First-principles data

formula & space group & system & method & remark & result & expt. \\
\hline
SnGe2N4 & P21/m & - & DFT (PBEsol) & - & electron band mass 0.19 m_e & - \\
HfZrBr8 & P2 & - & DFT-LDA & - & calculated electronic band gap 2.67 eV & - \\
LiFeAs & P4/nmm & (100) surface, 7.6 Å film & vdW-DF-C09 & doubtful: it includes the strain energy of another functional's geometry & surface energy σ 1.51 J m-2 & - \\
AgCu2Sn & Pmn21 & (100) surface, 4.4 Å film & DFT (PBEsol) & - & surface energy σ 0.93 J m-2 & - \\
Sn$_{6}$Zr$_{2}$AsTe$_{15}$ & No. 160 & - & DFT (PBEsol) & - & DOS within ~0.4 eV of E$_{F}$ 0.582 states/eV per atom & - \\
MnCoS2 & P-3m1 & - & DFT (PBEsol) & - & DOS within ~0.2 eV of E$_{F}$ 0.560 states/eV per atom; spin polarisation in the vicinity of the Fermi level 11.99 %; maximum spin magnetic moment on a single atom 2.474 μ_B & - \\
zinc-blende Si$_{0.5}$Ge$_{0.5}$ & - & - & PBE0 & - & calculated electronic band gap 1.83 eV & Si0.5Ge0.5 (alloy, amorphous): optical gap 1.45 eV (film, hydrogenated a-Si,Ge:H, about 50 at.% Ge, glow discharge, Tauc plot) \\
ZrTi2N3 & Immm & - & PET-OMAD-S (machine-learned potential) & without LO-TO splitting & maximum zone-center phonon frequency (no LO-TO splitting) 587 cm⁻¹ & - \\
B2 RuAl & Pm-3m & - & DFT (PBEsol) & - & DOS within ~0.4 eV of E$_{F}$ 0.712 states/eV per atom & - \\
FeCrV$_{2}$ & No. 123 & - & SevenNet-l3i5 (machine-learned potential) & - & arithmetic mean of the Voigt and Reuss shear moduli 56.56 GPa; E$_{VRH}$ 148.8 GPa; elastic stiffness coefficient c$_{11}$ 251.2 GPa; elastic stiffness coefficient c$_{12}$ 115.0 GPa; elastic stiffness coefficient c$_{13}$ 83.39 GPa; elastic stiffness coefficient c$_{33}$ 176.3 GPa & - \\
Al$_{2}$CuMg & No. 63 & Cd replacing Al, 1 of 16 replaced & DFT (PBE) & doubtful: it includes the strain energy of another functional's geometry & ΔE$_{sub}$ 0.45 eV & - \\
CaFI & No. 194 & - & DFT (PBE) & - & unit cell dimension a 5.524 Å; c-axis length 8.562 Å; crystal density 2.730 g/cm3; average distance from each atom to its closest neighbor 2.490 Å; shortest interatomic contact 2.140 Å & - \\
Cu3Zn2 & Immm & (001) surface, 13.3 Å film & DFT (PBE) & - & DOS within ~0.2 eV of E$_{F}$ 0.276 states/eV per atom & - \\
TiCrBr3Cl3 & - & sheet & DFT (PBEsol) & doubtful & valence band maximum below the vacuum level 5.08 eV & - \\
ordered Ge$_{0.5}$Sn$_{0.5}$TiO$_{4}$ & No. 160 & - & MS2 & doubtful: it includes the strain energy of another functional's geometry & formation energy per atom -2.20 eV atom⁻¹ & - \\
GaIn$_{2}$P$_{3}$ & No. 156 & Si replacing P (site 5 of 6), doped with 16.7% silicon & DFT (r2SCAN) & - & unit cell dimension a 4.073 Å; c-axis length 20.26 Å; avg. dopant–NN distance (4 neighbors) 2.525 Å; relative variation of the volume per atom 1.406 % & - \\
CdZn2S2Se & Imm2 & (100) surface, 6.0 Å film & PBE+D4 & doubtful: it includes the strain energy of another functional's geometry & surface energy σ 0.57 J m-2 & - \\
SnPb$_{4}$Se$_{5}$(100) slab & No. 139 & 8.5 Å thin film & DFT-LDA & - & surface energy σ 0.44 J m-2 & - \\
Ni (nickel) & - & slab model of the (0001) surface, thickness ~8 Å, Cu replacing the outermost Ni atoms & WC & - & work function Φ 5.14 eV & - \\
rutile titanium dioxide & - & - & DFT-LDA & - & calculated minimum direct energy gap 1.807 eV & smallest direct gap 3.2 eV (rutile) \\
NbTiSi$_{4}$ & No. 11 & - & WC & - & DOS within ~0.4 eV of E$_{F}$ 0.410 states/eV per atom & - \\
cubic BaTiO3 & Pm-3m & - & DFT (PBEsol) & - & highest Γ-point phonon frequency of the simulation cell 737.6 cm⁻¹ & - \\
CO$_{2}$ (carbon dioxide) & No. 180 & - & DFT (r2SCAN) & - & cell volume per atom 8.1 Å³/atom & CO2 (Pa-3): volume 14.82 Å³/atom (150 K, diffraction) \\
Ge$_{2}$PbC$_{3}$ & - & 2D form, in-plane strain ε$_{xx}$ = ε$_{yy}$ = +1.2% & DFT (PBEsol) & doubtful & work function Φ 4.27 eV & - \\
Ti$_{5}$C$_{2}$N$_{3}$ & No. 12 & vanadium replacing Ti (next to 4 C and 2 N), 1 of 15 replaced & DFT (PBE) & - & unit cell dimension a 10.01 Å; lattice parameter b 3.014 Å; c-axis length 7.405 Å; avg. dopant–NN distance (6 neighbors) 2.129 Å; relative variation of the volume per atom -0.755 % & - \\
ordered Cd$_{0.5}$Hg$_{0.5}$Te & No. 115 & As replacing Te, 1 of 16 replaced & PET-OMAD-S (machine-learned potential) & - & ΔE$_{sub}$ 0.89 eV & - \\
Sn$_{2}$GeS$_{3}$Se$_{3}$ & No. 157 & - & r²SCAN+D3(BJ)-ATM & - & electron band mass 0.39 m_e & - \\
CuNiCoRu(100) slab & No. 119 & 7.1 Å thin film & DFT (PBEsol) & - & DOS within ~0.2 eV of E$_{F}$ 1.616 states/eV per atom & - \\
ordered SiTe$_{0.5}$S$_{1.5}$ & No. 5 & - & DFT (PBE) & - & cell volume per atom 26.5 Å³/atom & - \\
HfO2 & P42/nmc & (100) surface, 10.8 Å film & optB88-vdW & doubtful: it includes the strain energy of another functional's geometry & surface energy σ 1.39 J m-2 & - \\
SnTiSe$_{4}$ & No. 12 & 2D form, thickness of 3 layers & rev-vdW-DF2 & doubtful & cleavage energy 0.35 J m-2 & - \\
ordered Li$_{2}$Ge$_{0.5}$Si$_{0.5}$S$_{3}$(010) slab & No. 8 & 11.8 Å thin film & PBE+D3 & - & calculated minimum direct energy gap 2.458 eV & - \\